DFT results

Sn₂Ge₃Te₅ (R-3m, no. 166) by DFT (r2SCAN) => volume per atom 28.8 A^3/atom
iron monosilicide (FeSi) (Pm-3m, no. 221), -1% uniaxial deformation along [001] by N12 => volume per atom 10.4 A^3/atom
titanium tungsten tantalum carbide (TiW₂TaC₄) (P2/m, no. 10) by DFT (PBEsol) => volume per atom 10.3 A^3/atom
Sc-Zr-Pd compound Sc₂ZrPd (P4/mmm, no. 123), biaxially strained by +1% in the (001) plane by DFT (PBEsol) => volume per atom 20.1 A^3/atom
lanthanum bismuth telluride (La₂BiTe) (Cmme, no. 67) by vdW-DF3-opt2 => volume per atom 34.7 A^3/atom
Fe2PtNi5 (Cmmm), +1% biaxial strain in the (001) plane by EAM (force field) => volume per atom 11.3 A^3/atom
BaAl2SnO6 (P4/mmm), at 12 GPa by DFT (r2SCAN) => volume per atom 10.1 A^3/atom
Mg4La4BiSb3O2 (Amm2) by r2SCAN+D3(BJ)-ATM => volume per atom 23.4 A^3/atom
Ba-Sr-Ca-Mg compound Ba₆Sr₅CaMg₄ (C2/m, no. 12), biaxially strained by -1% in the (010) plane by DFT (PBEsol) => volume per atom 45.4 A^3/atom
Rh-Li compound Rh₇Li (Fm-3m, no. 225) by GFN1-xTB (tight binding) => volume per atom 13.6 A^3/atom
AlGaS₂Se (Cm, no. 8) by hybrid DFT (HSE06) => volume per atom 22.9 A^3/atom
Sc-Pt-Ga compound Sc₃Pt₂Ga (Immm, no. 71), biaxially strained by -0.5% in the (010) plane by DFT (PBEsol) => volume per atom 18.2 A^3/atom
magnesium cadmium telluride (MgCd₃Te₄) (I-42m, no. 121), biaxially strained by +1.5% in the (110) plane by PET-OMat-S (machine-learned potential) => volume per atom 36.5 A^3/atom
Ti-Ni-Ga compound TiNi₂Ga (P4/mmm, no. 123) by PET-OMat-S (machine-learned potential) => volume per atom 13.0 A^3/atom; vs expt.: TiNi2Ga (Fm-3m): volume 12.71 Å³/atom (diffraction)
Sc3Zn (Pm-3m) by optPBE-vdW => volume per atom 21.2 A^3/atom
Rh-Pt compound Rh₅Pt (P-62m, no. 189) by hybrid DFT (HSE06) => volume per atom 13.8 A^3/atom